Simulation summary

* rhombohedral Ti$_{2}$CF$_{2}$ [R$\bar{3}$m]: r2SCAN+rVV10 formation energy -2.3 eV/atom
* trigonal SrGaSnH [P3m1]: HSE06 formation energy -0.5 eV/atom
* Li2PbSe2 [P-3m1]: r2SCAN formation energy -1.1 eV/atom
* tetragonal TlSnF$_{5}$ [P4/m]: r2SCAN+rVV10 formation energy -2.5 eV/atom
* rhombohedral potassium tetrahydroborate [R3m]: r2SCAN formation energy -0.4 eV/atom; vs observed: KBH4 (Fm-3m): formation enthalpy -220 kJ/mol
* orthorhombic NaBa$_{2}$Au$_{3}$ [Cmmm]: r2SCAN formation energy -0.6 eV/atom
* rhombohedral Li$_{7}$BaZn$_{2}$ [R3m]: r2SCAN formation energy 0.0 eV/atom
* TeSeO4 [Cmc21]: r2SCAN+rVV10 formation energy -0.9 eV/atom
* trigonal Li$_{2}$SeCl$_{6}$ [P312]: r2SCAN+rVV10 formation energy -1.2 eV/atom
* orthorhombic CsTaSeF$_{4}$ [Ama2]: r2SCAN+rVV10 formation energy -2.9 eV/atom
* monoclinic MoSi$_{2}$O$_{7}$ [C2]: r2SCAN formation energy -2.6 eV/atom
* cubic V$_{6}$RhSi [Pm$\bar{3}$]: r2SCAN formation energy -0.4 eV/atom
* cubic LuCuZnAl [F$\bar{4}$3m]: r2SCAN formation energy -0.4 eV/atom
* LuB2C [Pbam]: r2SCAN+rVV10 formation energy -0.7 eV/atom
* hexagonal KPbBi [P$\bar{6}$m2]: r2SCAN formation energy -0.3 eV/atom
* chalcopyrite copper gallium disulfide [I$\bar{4}$2d]: r2SCAN formation energy -0.7 eV/atom
* hexagonal potassium graphite [P6/mmm]: PBEsol formation energy -0.1 eV/atom; vs observed: KC8 (Fddd): formation enthalpy -7.8 kcal/mol, or -0.0376 eV/atom (298 K)
* trigonal Rb$_{6}$OTe$_{2}$ [P$\bar{3}$1m]: r2SCAN+rVV10 formation energy -1.0 eV/atom
* monoclinic erbium pyrogermanate [C2/m]: r2SCAN formation energy -2.9 eV/atom
* rhombohedral rubidium dichloroiodide [R$\bar{3}$m]: r2SCAN+rVV10 formation energy -1.3 eV/atom; vs observed: RbICl2 (Pnma): formation enthalpy -491.3 kJ/mol (powder, reaction calorimetry with aqueous silver nitrate)
* cubic TiRu$_{2}$Be [Fm$\bar{3}$m]: PBE formation energy -0.4 eV/atom
* orthorhombic LaNi$_{3}$Rh$_{2}$ [Cmmm]: r2SCAN formation energy -0.3 eV/atom
* tetragonal B4 Ir2 Nd1 Ru2 [I4_1cd, no. 110]: r2SCAN+rVV10 formation energy -0.5 eV/atom
* tetragonal YNbGeH [I4/mmm]: PBEsol formation energy -0.7 eV/atom